Sc₂RuAl₃ in P6₃/mmc, #194, (112̄0) facet / DFT-PBEsol / electron work function 3.93 eV
delafossite CuAlO₂ in R3̄m, #166 / DFT (r2SCAN) / volume per atom 9.9 Å^3/atom; vs lab value: volume = 10.04 Å³/atom (diffraction)
perovskite CaSnO₃ / r²SCAN+rVV10 / calculated smallest direct gap 3.43 eV
TlBa3I7 in Cmcm / r²SCAN+rVV10 / formation energy per atom -1.76 eV atom⁻¹
ThRh4B4 in P42/nmc / DFT (r2SCAN) / magnetic moment per atom 0.00 μB/atom
Tl₉SbTe₆ in I4, #79, (001) facet / r²SCAN+rVV10 / surface energy per unit area 0.30 J/m²
SrAg₄Ga₂ in Cmmm, #65 / r²SCAN+rVV10 / magnetic moment per atom 0.00 μB/atom
MnP2O7 in P63/m / r²SCAN+U / bulk modulus B_0 81 GPa
Y₂GaSi in P2₁/m, #11, (101̄) facet / DFT (r2SCAN) / electron work function 2.48 eV
Sr15PbIn16O40 in P1 / r²SCANh / magnetic moment per atom 0.00 μB/atom
GeSi₇ in P4̄3m, #215 / G0W0@r²SCAN / calculated difference between the direct and fundamental G0W0 band gaps without excitonic effects 0.00 eV
HgZn₃Se₄ in Pmn2₁, #31, point defect Au(Hg) / the study of a defect (r²SCAN+rVV10, against HSE06's band edges, with one trapped carrier's self-interaction removed) / defect formation energy (DFE) with E_F at the center of the band gap, under defect-favoring growth conditions 0.83 eV
Ta₂V₃Mn in R3̄m, #166, (011̄5) facet, NM calculation / DFT (r2SCAN) / surface energy per unit area 3.41 J/m²
LaNi4B in P6/mmm / r²SCAN+rVV10 / D_calc 8.36 g/cm³ / energy relative to the most stable decomposition products -8 meV/atom / cohesive energy per atom 5.41 eV atom⁻¹ / DOS at E_F 0.41 per eV per atom
L12 TiPd3 in Pm-3m / DFT (r2SCAN) / formation energy per atom -0.65 eV atom⁻¹; vs lab value: TiPd3 (P63/mmc): formation enthalpy = -260 kJ/mol, or -0.6737 eV/atom (powder, direct synthesis calorimetry)
Na₂Cu₄S₃ in C2/m, #12 / DFT (r2SCAN) / volume per atom 16.3 Å^3/atom; vs lab value: volume = 16.50 Å³/atom (diffraction)
Rb₂SeS in Cmcm, #63 / r²SCAN+rVV10 / D_calc 3.47 g/cm³ / energy relative to the most stable decomposition products 31 meV/atom / cohesive energy per atom 2.94 eV atom⁻¹
Cd₄TeSe₃ in Pmm2, #25, (010) facet / DFT (r2SCAN) (remark: on (010), next to Cd and Se) / r²SCAN co-adsorption energy of adjacent H₂ fragments 0.51 eV
ZnInAsTe in R3m, #160 / the study of doping limits (r²SCAN+rVV10, against HSE06's band edges) / depth of the n-type pinning level below the bottom of the conduction band -0.10 eV / p-type pinning level E_pin − E_VBM 0.06 eV / doping limit (lesser of n-type and p-type) -0.10 eV
CsCl-type HfPd, (211) facet / DFT (r2SCAN) / electron work function 3.79 eV
MnIr₂ in Cm, #8, (201̄) facet / BEEF-vdW, on RPBE's structures / energy of adsorption E_ad of oxygen at the BEEF-vdW level -1.08 eV
Tm₃Pt₄ in R3̄, #148 / DFT (r2SCAN) / D_calc 15.63 g/cm³ / energy relative to the most stable decomposition products -9 meV/atom / DOS at E_F 0.32 per eV per atom
Ni₃Bi₂Se₂ in C2/m, #12 / r²SCAN+rVV10 / D_calc 9.34 g/cm³ / energy relative to the most stable decomposition products -13 meV/atom / cohesive energy per atom 3.85 eV atom⁻¹ / DOS at E_F 0.31 per eV per atom; vs lab value: density = 9.21 g/cm³ (Bi2Ni3S2 type (parkerite), single crystal, X-ray density, X-ray diffraction)
Rb₂S₃ in Cmc2₁, #36 / evGW0 from r²SCAN / minimum direct band gap (evGW0) 3.74 eV
MnFe₃Al₄ in P4/mmm, #123, (104) facet / RPBE / ΔE_O (RPBE) -0.999 eV
Ti₅GeSb₂ in I4/mcm, #140, (100) facet / the study of adsorption in HSE06+D4 (starting from r²SCAN's structures) / E_ads(H) from HSE06+D4 -1.35 eV / E_ads(N) from HSE06+D4 -3.13 eV / HSE06+D4 adsorption energy difference (H minus N) 1.778 eV
PdAl₂ in Fm3̄m, #225 / DFT (r2SCAN) / formation energy per atom -0.63 eV atom⁻¹
ZnAlON in Pca2₁, #29 / hybrid DFT (HSE06) / calculated bandgap 3.67 eV
Cd2GeP4 in Pnma / hybrid DFT (HSE06) / calculated bandgap 1.26 eV
Fe₃CoGa in Cm, #8 / DFT (r2SCAN) / minimum site-exchange energy of two unlike atoms -0.18 eV
Pd₃CuGa in Cmcm, #63 / r²SCAN+rVV10 / bulk modulus B_0 183 GPa
roquesite (CuInS₂) / r²SCANh / calculated bandgap 1.09 eV; vs lab value: band gap = 1.43 eV (chalcopyrite)